compound, space group, theory, volume [Å³ per atom], lab value
CuSCN, Pbca, r2SCAN+D3, 15.8, volume 16.53 Å³/atom (diffraction)
Pb3Bi(PO4)3, Cc, rVV10, 15.2, -
InNaO2, R-3m, GGA-PBEsol, 12.4, -
cubanite (Fe2CuS3), -, BEEF-vdW, 18.8, volume 18.68 Å³/atom (diffraction)
CdCl2-type CoCl2, -, GGA-PBEsol, 20.4, volume 21.09 Å³/atom (diffraction)
stannite-type SnCdCu2Se4, -, rVV10, 25.8, volume 24.26 Å³/atom (diffraction)
InBr, Cmcm, HSE, 33.8, volume 32.67 Å³/atom (diffraction)
corundum-type Ti2O3, R-3c, optB86b-vdW, 10.3, volume 10.53 Å³/atom (diffraction)